Calculated properties

SnGe4Pb7 (P3m1) was studied in optB86b-vdW, where its atomic volume equals 28.2 Å^3/atom. Within TASK, Sb3Se4 (R-3m) (uniaxial strain ∥ [11-20]: -3.6%, transverse dimensions constant) is found to have a calculated band gap Eg of 0.00 eV. Mg3Zn3S4Se2 (P3m1) (uniaxial strain ∥ [1-100]: +2%, transverse dimensions constant) was studied in DFT (PBEsol), where its calculated band gap Eg equals 1.81 eV. Within DFT-LDA, Ni5Cu3 (R-3m) (remark: doubtful: it includes the strain energy of another functional's geometry) is found to have a formation energy per atom of 0.03 eV/atom. Within r2SCAN+D3(BJ), Hf2SnS5Te (P3m1) ((0001) biaxial strain, ε∥ = +4.5%, ε⊥ = 0) (remark: doubtful: the average over energy may be far from the value at the Fermi level itself, and can even change the other way) is found to have a density of states N(E) averaged over approximately EF ± 0.2 eV of 0.057 states/eV per atom. Co2NiPt2 (R3m) was studied in PET-OMat-S (machine-learned potential), where its formation energy per atom equals 0.05 eV/atom. ScCuAl4Ge2 (R-3m) was studied in PET-OMat-S (machine-learned potential), where its formation energy per atom equals -0.30 eV/atom. Within MACE-MPA-0+D3(BJ) (machine-learned potential), Sr4PBiO (I4mm) is found to have an atomic volume of 28.7 Å^3/atom. Within CAM-B3LYP, KAgO2 (C2/c) is found to have a calculated band gap Eg of 6.09 eV. zirconium pentatelluride (Cmcm) was studied in rVV10, where its atomic volume equals 34.8 Å^3/atom. Within AM05, Mg3ZnGe2Si2O12 (P1) (remark: doubtful: it includes the strain energy of another functional's geometry) is found to have a formation energy per atom of -2.30 eV/atom. Re4S2Te3Se3 (Pm) was studied in r2SCAN-L (remark: doubtful: it includes the strain energy of another functional's geometry), where its formation energy per atom equals -0.16 eV/atom. Within HSE06 hybrid DFT, Li2MnSiSe4 (I-42m) (+0.75% (001) biaxial strain) is found to have an atomic volume of 23.4 Å^3/atom. Within HSEsol, C24H14N2O2S2 (P21/c) is found to have a calculated band gap Eg of 1.60 eV. In the lab, C24H14N2O2S2 (P21/c) shows an optical gap of 1.8 eV (film, UV-Vis absorption). Within HSE06 hybrid DFT, CsKNa2Te2 (P21/m) is found to have a calculated band gap Eg of 2.75 eV. Within DFT-LDA, C8H18N2Te4 (C2/m) (+1.5% (100) biaxial strain) is found to have a conduction-band effective mass of 1.24 m₀. Ti5Al2CN2 (R-3m) was studied in rMS-RPBEl, where its density of states N(E) averaged over approximately EF ± 0.2 eV equals 0.437 states/eV per atom. GaAlSe3 (Cmc21) (-1% uniaxial strain along [001]) was studied in BEEF-vdW, where its conduction-band effective mass equals 0.21 m₀. Cd3Hg2SeTe4 (R3m) was studied in HSE06 hybrid DFT, where its atomic volume equals 34.1 Å^3/atom. Within DFT (PBEsol), Rb2SrZn2S4 (C2/m) is found to have a mass density of 3.708 g/cm3, an average nearest-neighbor distance of 2.603 Å, a lattice parameter a of 15.63 Å, a lattice constant b of 4.027 Å, a lattice parameter c of 7.893 Å and a β (conventional cell) of 111.1 °. Within DFT-LDA, AlSCl (P21/m) is found to have a K0 of 20 GPa. UNiSb2 (P4/nmm) was studied in r2SCAN meta-GGA (remark: not the ground state; doubtful), where its formation energy per atom equals -0.52 eV/atom. LaSc2Si4 (Immm) (-1% (001) biaxial strain) was studied in MACE-MPA-0 (machine-learned potential), where its E_strain equals 2.389 meV atom⁻¹ and its avg. in-plane stress (+ = tension) equals -1.994 GPa. Within r2SCAN+rVV10, In5PAs3Sb (Imm2) is found to have a formation energy per atom of -0.30 eV/atom. americium triiodide (P63/m) was studied in LDA+U, where its atomic volume equals 34.9 Å^3/atom. Within MACE-MPA-0 (machine-learned potential), Ag2AuCu5 (Immm) is found to have an atomic volume of 14.3 Å^3/atom. PtNi2Ga (I-4m2) was studied in MACE-MPA-0 (machine-learned potential), where its formation energy per atom equals -0.37 eV/atom. Au4Cu3Hg (I4/mmm) was studied in MACE-MPA-0 (machine-learned potential), where its lowest optical-branch frequency at the BZ center (negative for an imaginary mode) equals 53.07 cm-1. TiCu3Al (Cmcm) was studied in MACE-MPA-0 (machine-learned potential), where its atomic volume equals 13.3 Å^3/atom. Within SCAN+rVV10, YGaCu2O2Se2 (P4mm) (remark: doubtful: it includes the strain energy of another functional's geometry) is found to have a formation energy per atom of -1.44 eV/atom. Within DFT (PBEsol), Sc2Ti2Ir3 (R-3m) is found to have a density of states N(E) averaged over approximately EF ± 0.2 eV of 0.472 states/eV per atom. Within revTPSS, Ta7V (R-3m) is found to have a calculated band gap Eg of 0.00 eV.